Computed values

Task: estimate the r²SCAN result for ZrPtAl (space group P-62m) (-3% uniaxial strain along [1-100]).
Answer: calculated bandgap 0.0 eV

Task: estimate the HSE12s result for Cu$_{4}$NbTi$_{4}$W$_{3}$ (space group #38).
Answer: calculated bandgap 0.0 eV

Task: estimate the GGA-PBEsol result for C$_{2}$CoPu (space group #38) (ε$_{biax}$ = +2.25% in the (001) plane, all other strains zero).
Answer: net magnetization 1.2 μB/atom

Task: estimate the TPSSh result for Al$_{7}$As$_{2}$Sb$_{5}$ (space group #160) ((0001) in-plane biaxial strain of +1%).
Answer: calculated bandgap 1.2 eV

Task: estimate the GGA-PBEsol result for zinc telluride (space group #160).
Answer: V/N 28 Å^3/atom
As measured, ZnTe (F-43m) has a volume of 28.08 Å³/atom (diffraction).

Q: What does GGA-PBEsol give for CoPt$_{6}$W (space group #69)?
A: The net magnetization is 0.3 μB/atom.

Task: estimate the GLLB-SC result for Br$_{6}$MgSbTl (space group #149) (at 2 GPa).
Answer: hole effective mass (harmonic mean over directions) 1.668 m_0

Q: What does PET-OMat-S+D3(BJ) (machine-learned potential) give for Al$_{3}$Ga$_{5}$S$_{3}$Se$_{5}$ (space group #156)?
A: The V/N is 23 Å^3/atom.

Q: What does HSEsol give for As$_{3}$Mg$_{2}$Ni$_{10}$P (space group #5)?
A: The V/N is 13 Å^3/atom.

Task: estimate the r²SCAN result for Cu2GeTe3 (space group Immm).
Answer: ρ$_{calc}$ 7.297 g cm⁻³, mean NN distance 2.771 Å, cell length a 3.973 Å, unit-cell parameter b 5.622 Å, c lattice constant 11.87 Å and average Cu-site bond length (6 nearest neighbors) 2.781 Å
Experiment gives Cu2GeTe3 (phase not stated) a density of 5.92 g/cm³.

Q: What does SevenNet-l3i5 (machine-learned potential) give for CoNi3Se2S2 (space group Cmm2)?
A: The V/N is 18 Å^3/atom.

Q: What does r²SCAN give for Mo$_{4}$W$_{3}$ (space group #42) (-0.8% [001] uniaxial strain)?
A: The density of states within about 0.2 eV of the Fermi energy is 0.517 states/eV per atom, the strain energy E$_{s}$ is 1.113 meV/atom and the stress along the uniaxial loading direction (positive for tension) is -2.810 GPa.

Task: estimate the HSE06 result for Ag$_{2}$Cd$_{3}$P$_{4}$Zn$_{2}$ (space group #164).
Answer: calculated bandgap 0.0 eV

Task: estimate the AM05 result for Hg$_{2}$P$_{4}$SiSn (space group #82) (remark: doubtful: it includes the strain energy of another functional's geometry).
Answer: formation energy per atom 0.0 eV per atom

Q: What does PET-OMat-S (machine-learned potential) give for CuIn$_{9}$Ni$_{5}$ (space group #157)?
A: The V/N is 18 Å^3/atom.

Task: estimate the LDA result for Fe$_{2}$Ni$_{4}$PdPt (space group #25).
Answer: calculated bandgap 0.0 eV

Q: What does SevenNet-0 (machine-learned potential) give for K2NiF4-type strontium orthotitanate?
A: The formation energy per atom is -3.1 eV per atom.
In experiments on it, the formation enthalpy is -2288 kJ/mol (298 K, Kubaschewski's thermochemical tables).

Task: estimate the HSE06+D3 result for Ga$_{7}$InS$_{3}$Se$_{5}$ (space group #156) (at 4.5 GPa).
Answer: ΔV/V$_{0}$ -10.98 %

Q: What does r²SCAN give for CdO$_{7}$Si$_{2}$Sn (space group #5)?
A: The calculated minimum direct band gap is 3.784 eV.

Task: estimate the PET-OMat-S (machine-learned potential) result for Ga$_{3}$La$_{2}$Pd (space group #69).
Answer: formation energy per atom -0.7 eV per atom

Q: What does rev-vdW-DF2 give for HfSe$_{2}$SnTe$_{2}$ (space group #156) (at 6 GPa)?
A: The density of states within about 0.4 eV of the Fermi energy is 0.394 states/eV per atom.

Task: estimate the LDA result for Cu$_{15}$Pt (space group #187).
Answer: density of states within about 0.4 eV of the Fermi energy 0.350 states/eV per atom

Q: What does rev-vdW-DF2 give for dolomite C$_{2}$CaMgO$_{6}$ (-0.8% [11$\bar{2}$0] uniaxial strain)?
A: The V/N is 11 Å^3/atom.
Experiment gives unstrained C2CaMgO6 (R-3) a volume of 10.71 Å³/atom (diffraction).

Q: What does rVV10 give for C$_{6}$H$_{6}$F$_{8}$O$_{6}$ (space group #15) (at 2 GPa)?
A: The effective mass of electrons is 2.94 m_0.

Task: estimate the SevenNet-l3i5+D3(BJ) (machine-learned potential) result for CsO$_{8}$Sb$_{2}$Ta (space group #12).
Answer: lowest zone-centre optic mode frequency (negative when imaginary) 39.21 1/cm

Q: What does GLLB-SC give for AlGaN$_{2}$ (space group #8)?
A: The effective mass of electrons is 0.26 m_0.

Task: estimate the optB88-vdW result for Ag3ZrSe4 (space group Pc) (remark: doubtful: it includes the strain energy of another functional's geometry).
Answer: energy relative to the ordered Fmm2 structure 20.89 meV/atom

Q: What does MACE-MPA-0 (machine-learned potential) give for CuPdSrZn (space group #160)?
A: The bulk modulus is 42 GPa.

Task: estimate the r2SCAN+D3(BJ) result for Sr2CaBr6 (space group C2/m) (-0.75% uniaxial strain along [001]).
Answer: strain energy E$_{s}$ 0.240 meV/atom and stress along the uniaxial loading direction (positive for tension) -0.250 GPa

Q: What does GGA-PBEsol give for Co$_{4}$CuRhTi$_{2}$ (space group #123) (at 10 GPa)?
A: The V/N is 11 Å^3/atom.

Task: estimate the MACE-MPA-0 (machine-learned potential) result for Cu$_{2}$GaS$_{4}$Sc (space group #82).
Answer: bulk modulus 68 GPa

Task: estimate the r²SCAN result for Y4FeRuCo2 (space group Pm) (+1.5% biaxial strain in the (010) plane).
Answer: density of states within about 0.2 eV of the Fermi energy 0.812 states/eV per atom, spin polarisation near the Fermi level -41.49 % and largest on-site spin moment 2.217 Bohr magnetons